Computed values

Crystal & Symmetry & Case & measured & Theory & Remark & Result \\
\hline
RuGa$_2$Al$_6$ & P$\bar{6}$2m & - & - & PET-OMat-S (machine-learned potential) & without LO-TO splitting & maximum zone-center phonon frequency (no LO-TO splitting) 315 1/cm \\
wurtzite ZnS & P63mc & - & ZnS (F-43m): thermal conductivity 27 W/(m K) (m-ZnS grade); ZnS (phase not stated): thermal conductivity 0.27 W/(cm K) (300 K, pulse method); ZnS (wurtzite, P63mc): thermal conductivity 27 W/(m K) (in the basal plane) & r²SCAN & - & κ$_l$,avg (300 K) 37.38 W m-1 K-1; basal-plane (⊥ c) lattice thermal conductivity at T = 300 K 37.39 W m-1 K-1; c-axis lattice thermal conductivity at 300 K 37.38 W m-1 K-1; κ$_l$,avg (300 K, no isotope scattering) 41.60 W m-1 K-1 \\
WMoS4 & P-6m2 & - & WMoS4 (alloy, P63/mmc): smallest direct gap 1.92 eV (80 K, reflectance) & TASK & - & calculated direct band gap 1.661 eV \\
SnFBr & C2/m & P = 4 GPa & - & HSE & - & calculated direct band gap 2.859 eV \\
Cu2GeSe2Te & Imm2 & - & - & r2SCAN-L & doubtful: it includes the strain energy of another functional's geometry & ΔE$_f$ -0.2 eV atom⁻¹ \\
La$_4$Ni$_3$PtSi$_4$ & C2 & - & - & r²SCAN & - & average distance between Ni and its 3 nearest neighbours 2.360 angstrom; average distance between Pt and its 3 nearest neighbours 2.497 angstrom \\
Rb$_4$Na$_2$AsP & P$\bar{6}$m2 & - & - & GGA-PBEsol & without LO-TO splitting & maximum zone-center phonon frequency (no LO-TO splitting) 157 1/cm \\
SnGeSi$_4$ & I$\bar{4}$m2 & - & - & r²SCAN & - & volume 23 Å³ per atom \\
In$_5$As$_4$Sb & R3m & -0.75% axial strain in the [11$\bar{2}$0] direction & - & PET-MAD-S 1.6 (machine-learned potential) & - & lowest ω$_{opt}$(Γ) (< 0 if imaginary) 28.30 1/cm \\
SrSbAsO$_6$ & P312 & - & - & r²SCAN & - & cell length a 5.088 angstrom; c 5.420 angstrom; crystal density 5.196 g cm⁻³; average nearest-neighbor distance 1.940 angstrom \\
RbLiGeF6 & P312 & +2.4% shear strain between [0001] and [1-100] & - & GGA-PBEsol & - & energy difference ΔE with respect to the unstrained lattice 0.393 meV per atom; shear component of the stress tensor 0.336 GPa \\
TiWIr$_6$ & P4/mmm & - & - & r2SCAN+rVV10 & - & electronic density of states near the Fermi level (within about 0.2 eV) 0.322 states/eV per atom \\
RbCsO & F$\bar{4}$3m & - & - & GGA-PBEsol & - & hole eff. mass (directional harmonic avg.) 2.344 m0; Hill shear modulus 6.22 GPa; Young's modulus (Voigt–Reuss–Hill average) 17.30 GPa; C11 64.87 GPa; C12 7.27 GPa \\
Ni2CuPb & I4/mmm & - & - & MS2 & - & electronic density of states near the Fermi level (within about 0.2 eV) 0.579 states/eV per atom; Fermi-surface average of v$_F$ 4.980 10⁵ m/s \\
Al$_5$As$_3$Sb$_2$ & Imm2 & ε$_{biax}$ = +3% in the (001) plane & - & SCAN & - & volume 26 Å³ per atom \\
Ti3Fe6InGa2 & Immm & - & - & GGA-PBEsol & - & magnetic moment 0.2 Bohr magnetons per atom \\
SiGeC2 & Ama2 & - & - & HISS & - & electronic density of states near the Fermi level (within about 0.4 eV) 0.183 states/eV per atom; maximum phonon frequency at Γ (simulation cell) 1302 1/cm \\
Sn$_2$GeSi & Pmm2 & ε$_{biax}$ = -0.75% in the (001) plane & - & r²SCAN & - & cell length a 4.210 angstrom; b-axis length 4.266 angstrom; c 6.153 angstrom; crystal density 5.081 g cm⁻³; average nearest-neighbor distance 2.550 angstrom; distance from tin to the closest atom in its first coordination shell 2.601 angstrom \\
Sc$_2$HfRu$_2$ & P$\bar{3}$m1 & - & - & MACE-MPA-0 (machine-learned potential) & without LO-TO splitting & maximum zone-center phonon frequency (no LO-TO splitting) 213 1/cm \\
ScZrSnC & P$\bar{6}$m2 & - & - & HSE & - & calculated VBM–CBM gap 0.0 eV \\
CoPdAs & F-43m & on the lattice of RuPdAs & - & r2SCAN+rVV10 & doubtful: the cells may be in different spin or electronic states, so their differences needn't come from the stated change & electronic density of states near the Fermi level (within about 0.2 eV) 0.669 states/eV per atom; Fermi-surface average of v$_F$ 5.379 10⁵ m/s \\
Ca$_2$N$_2$Se & C2/c & - & - & PET-MAD-S 1.6 (machine-learned potential) & - & compression modulus 50 GPa \\
Ge$_5$S$_2$Se$_2$Te & R3m & - & - & GGA-PBEsol & doubtful: it relaxed to a cell whose proportions differ from the given one's by over 8% & hole eff. mass (directional harmonic avg.) 0.204 m0 \\
Mn$_2$Cd$_2$SSe$_3$ & R3m & - & - & HSE & not the ground state & magnetic moment 1.2 Bohr magnetons per atom \\
Nb$_2$AlSiGe & Imm2 & - & - & PET-OMat-S (machine-learned potential) & - & Hill shear modulus 83.08 GPa; Young's modulus (Voigt–Reuss–Hill average) 209.7 GPa; ν$_{VRH}$ 0.262; polycrystalline longitudinal sound velocity 6.340 km/s; transverse acoustic velocity v$_T$ in polycrystalline form 3.601 km/s; θ$_D$^el 470.6 K \\
thallium bismuth diselenide & R3m & - & - & GGA-PBEsol & without LO-TO splitting & maximum zone-center phonon frequency (no LO-TO splitting) 149 1/cm \\
α′-Ag$_3$In & Pm$\bar{3}$m & strained +1.8% in shear between [110] and [001] & - & r2SCAN+rVV10 & - & electronic density of states near the Fermi level (within about 0.2 eV) 0.284 states/eV per atom; Fermi-surface average of v$_F$ 12.80 10⁵ m/s; energy difference ΔE with respect to the unstrained lattice 0.369 meV per atom; shear component of the stress tensor 0.501 GPa \\
Hf3S5Te & R3 & - & - & rVV10 & - & C33 34.56 GPa; C44 8.42 GPa; maximum phonon frequency at Γ (simulation cell) 303.3 1/cm; ν$_{VRH}$ 0.234 \\
VWAuPt & Pmmm & keeping the VWRhPt lattice & - & HSE12s & without LO-TO splitting & maximum zone-center phonon frequency (no LO-TO splitting) 269 1/cm \\
Ta2Al & I4/mmm & - & Ta2Al (P42/mnm): formation enthalpy -34.2 kJ/mol (298 K, Knudsen effusion mass spectrometry) & SOGGA & - & ΔE$_f$ -0.1 eV atom⁻¹ \\
HfO2 & C2/m & - & HfO2 (monoclinic, P21/c): linear thermal expansion coefficient 6.5 10⁻⁶/K (273 to 673 K) & r²SCAN & doubtful: two programs disagree under PBEsol & direction-averaged CLTE at 300 K 1.062 ppm/°C \\
BaPdO$_3$ & C2/m & - & - & GGA-PBEsol & doubtful & m$_e$* 1.07 m0 \\